DFT results

Calculations on a TiTa$_{2}$Mo$_{3}$(110) slab in P4/mmm (thickness t = 9.0 Å) with PBEsol yield a computed electronic band gap of 0.00 eV.

In experiments on GaTaO4 (P2/c), the band gap is 4.61 eV (powder, diffuse reflectance). Calculations on GaTaO$_{4}$ (gallium tantalate) in C2/m with HSE06 yield a computed electronic band gap of 5.39 eV.

With HSE06+D3(BJ), we obtain for Sn$_{4}$PtS$_{5}$Se$_{5}$ in Cm a computed electronic band gap of 1.53 eV.

Calculations on a Sr$_{2}$Sb(100) slab in I4/mmm (thickness t = 4.9 Å) with HSE03 yield a computed electronic band gap of 0.24 eV.

With revTPSS, we obtain for Sn$_{4}$SeS$_{4}$ in I4/m a computed electronic band gap of 0.00 eV.

With r2SCAN, we obtain for a (010) film of SrTa2O6 (about 8 Å thick (on the ordered crystal's own axes)) a computed electronic band gap of 4.27 eV.

Calculations on a Rh$_{2}$Pd(0001) slab in P$\bar{3}$m1 (thickness t = 13.2 Å) with r2SCAN yield a computed electronic band gap of 0.00 eV.

Calculations on a CaNiIn$_{4}$(110) slab in Cmcm (thickness t = 12.7 Å) with HSE06 yield a computed electronic band gap of 0.00 eV.

Calculations on the (11-20) surface of Ti2CSb in P63/mmc (8.0 Å film) with HSE06 yield a computed electronic band gap of 0.00 eV.

Calculations on LiCu$_{4}$Zn$_{4}$ in I4/mmm with LDA yield a computed electronic band gap of 0.00 eV.

With PBEsol+SOC, we obtain for a slab model of the (10$\bar{1}$0) surface of BaO (barium oxide) (thickness ≈ 8 Å, Ca substituted for the outermost Ba) a computed electronic band gap of 1.58 eV.

With r2SCAN, we obtain for a BaPdZn$_{2}$(001) slab in Cmcm (thickness t = 11.3 Å) a computed electronic band gap of 0.00 eV.

Experiment gives bulk Ba (bcc, Im-3m) a band gap of 0 eV (a metal, no gap). Calculations on the (0001) surface of hcp Ba in P63/mmc (14.2 Å film) with HSE06 yield a computed electronic band gap of 0.00 eV.

Calculations on SrAu$_{2}$AgAl$_{2}$ in P$\bar{3}$m1 with HSE06 yield a computed electronic band gap of 0.00 eV.

Calculations on a Sc$_{2}$PdZn$_{6}$(110) slab in C2/m (thickness t = 9.5 Å) with HSE06 yield a computed electronic band gap of 0.00 eV.

With WC, we obtain for a V$_{4}$Pd(100) slab in Fmmm (thickness t = 7.7 Å) a computed electronic band gap of 0.00 eV.

With HSE12s, we obtain for the (11-20) surface of MgCuAs in P3m1 (8.2 Å film) a computed electronic band gap of 0.52 eV.

With HSE06, we obtain for Ni$_{3}$AgCu$_{2}$Sn$_{2}$ in Pm a computed electronic band gap of 0.00 eV.

Calculations on the (100) surface of HfZrBi in I4mm (11.2 Å film) with HSE06 yield a computed electronic band gap of 0.00 eV.

Calculations on the (010) surface of Lu2Te3 in Fddd (11.9 Å film) with HSE06 yield a computed electronic band gap of 1.57 eV.

With LDA, we obtain for the (100) surface of Ag2GeSTe2 in Cmc21 (6.5 Å film) a computed electronic band gap of 0.71 eV.

With r²SCAN+D3(BJ)-ATM+SOC, we obtain for the (100) surface of SrCu2Si2 in I4/mmm (8.3 Å film) a computed electronic band gap of 0.00 eV.

Calculations on TiNb in P4/mmm with HSE12 yield a computed electronic band gap of 0.00 eV.

With PBEsol, we obtain for a MgPtPdAl(110) slab in F$\bar{4}$3m (thickness t = 8.7 Å) a computed electronic band gap of 0.00 eV.